Calculated properties

Q: What does r²SCAN+rVV10 give for a neutral S-on-Se antisite in Pb4S2SeTe (space group Pm) (32-atom cell)?
A: The mean radial shift ⟨Δr⟩ of the defect's first neighbours (negative if inward) is -0.038 Å and the largest displacement magnitude among host-lattice atoms is 0.086 Å.

Q: What does r²SCANh give for carbon on the oxygen site (C_O) (site 1 of 3) in Sr2SnO4 (space group P42/ncm, no. 138) (1 in 16)?
A: The computed largest Eg near the Fermi energy is 1.750 eV, the computed electronic gap between occupied and empty levels is 1.750 eV, the net spin magnetization integrated over the cell is 2 Bohr magnetons and the maximum spin magnetic moment on a single atom is 1.242 Bohr magnetons.
When undoped Sr2SnO4 (Cmce) is measured, the optical gap is 4.6 eV (roughly, at an unstated temperature, by optical absorption).